DFT results

tetragonal HfZrSi$_2$O$_8$ (I$\bar{4}$m2), $\mathrm{Ga_{Si}}$ center (site 2 of 2), 1 of 6 replaced; DFT (PBEsol); lattice constant a 6.609 Å; lattice constant c 6.064 Å; mean distance from the doped site to its 4 nearest neighbours 1.797 Å; change in volume per atom 1.921 %
ScAlN2 (Cm), Ti substituting for Sc (site 3 of 3), 1 in 6; DFT (PBE); substitution energy 1.19 eV
rock-salt germanium carbide (001) surface, d$_{slab}$ = 15.2 Å; r2SCAN+D3(BJ); work function 4.63 eV
tetragonal ordered Hf$_{0.5}$Ti$_{0.5}$N (100) surface (P4/nmm), d$_{slab}$ = 6.3 Å; DFT (PBE); surface energy 2.62 J/m²
defect chalcopyrite mercury gallium selenide, $\mathrm{Sb_{Se}}$ center, 1 of 20 replaced; HSE06@PBE; theoretical widest gap near the Fermi level 0.800 eV; theoretical gap between filled and empty levels 0.800 eV; net spin moment of the cell 1 μB; largest spin moment on one atom 0.239 μB [experiment: undoped HgGa2Se4 (I-4): band gap = 1.95 eV]
tetragonal ordered Cd$_{0.5}$Hg$_{0.5}$Se (P$\bar{4}$m2), $\mathrm{Bi_{Se}}$ center, 12.5% Bi doping; DFT (PBEsol); lattice constant a 4.370 Å; lattice constant c 6.176 Å; mean distance from the doped site to its 4 nearest neighbours 2.789 Å; change in volume per atom 2.938 %
monoclinic ordered W$_{0.6}$Mo$_{0.4}$ (100) surface (C2/m), d$_{slab}$ = 13.0 Å; DFT (PBE); mean distance to the nearest neighbour 2.645 Å; distance between the film's outermost nuclei 11.30 Å; shortest distance between two atoms 2.560 Å
monoclinic In$_2$S$_2$Se (Cc); DFT (PBEsol); lattice constant a 11.55 Å; lattice constant b 6.703 Å; lattice constant c 7.047 Å; β of the conventional cell 122.0 °